1. CsCl-type CuY: AM05 calculated band gap 0.00 eV; vs expt.: band gap = 0 eV (B2 (CsCl type), a metal, no gap)
2. rutile-type iridium(IV) oxide, -1.2% biaxial strain parallel to (001): BLYP DOS near EF (about ±0.2 eV) 0.535 states/eV per atom, strain energy per atom 4.649 meV per atom, half-trace of the in-plane stress tensor (compression negative) -5.172 GPa
3. zinc-blende GaSb (F-43m), at 0.5 GPa: r2SCAN+SOC calculated band gap 0.23 eV; vs expt.: GaSb (zincblende, F-43m) at ambient pressure: band gap = 0.81 eV (4 K)
4. bcc columbium, external pressure of 8 GPa: PET-OMAD-S (machine-learned potential) V/N 16.7 Å3/atom; vs expt.: Nb (Im-3m) at ambient pressure: volume = 18.56 Å³/atom (diffraction)